GW (G0W0 from r²SCAN) predicts that SnAl2O4 [Cmcm, No. 63] has a theoretical electronic band gap of 2.92 eV.

DSH predicts that α-MoO3 (+1.6% (100) biaxial strain, out-of-plane dimension fixed) has a theoretical electronic band gap of 4.18 eV. Measurements on unstrained MoO3 (orthorhombic layered, Pnma) find a band gap of 3.0 eV.

r²SCAN gives PtCu3 [Pm-3m, No. 221] a theoretical electronic band gap of 0.00 eV. Experiment gives it a band gap of 0 eV (ordered L1_2, metallic, no gap).

r²SCAN gives Hf2Ni2Au [P4/mbm] a theoretical electronic band gap of 0.00 eV.

HSE predicts that Sn2GeCuSe4 [Pm, No. 6] has a theoretical electronic band gap of 0.00 eV.

HSE gives Pt [R-3m, No. 166] (+2% (0001) biaxial strain) a theoretical electronic band gap of 0.00 eV. In experiments on unstrained Pt (phase not stated), the band gap is 0 eV (a metal, no gap).

MVS gives BaPbAu2As2 [P-3m1] (+1.6% biaxial strain in the (11-20) plane) a theoretical electronic band gap of 0.00 eV.

LDA (VWN) predicts that GeSiO4 [Cmmm, No. 65] has a theoretical electronic band gap of 3.01 eV.

HSE gives MnFe6 [C2/m, No. 12] ([010] axis strained uniaxially by +1%) (remark: not the ground state; doubtful: it relaxed to a cell whose proportions differ from the given one's by over 8%) a theoretical electronic band gap of 0.00 eV.

PBEsol+DMFT predicts that Fe7Co2Al3 [Immm, No. 71] (Immm-type order, 67% pairs of dissimilar atoms) has a theoretical electronic band gap of 0.00 eV.

GGA-PBEsol predicts that Mo2Co4PtGeSi4 [I4mm] has a theoretical electronic band gap of 0.00 eV.

HSEsol gives Pb2Mg5S4Se3 [R3m, No. 160] a theoretical electronic band gap of 1.30 eV.

DSH predicts that SnO [Pca21, No. 29] has a theoretical electronic band gap of 2.45 eV. In experiments on SnO (P4/nmm), the band gap is 0.7 eV.

HSE06+D3(BJ) gives C2H5N3O3 [Cc] (at 1 GPa) a theoretical electronic band gap of 4.56 eV.

HSE predicts that Pb2In2S3Po2 [P-3m1, No. 164] (+2.4% (0001) biaxial strain, out-of-plane dimension fixed) has a theoretical electronic band gap of 0.48 eV.

DFT-LDA gives K2ZrTiO6 [Cm, No. 8] ([100] axis strained uniaxially by +1.6%) a theoretical electronic band gap of 2.15 eV.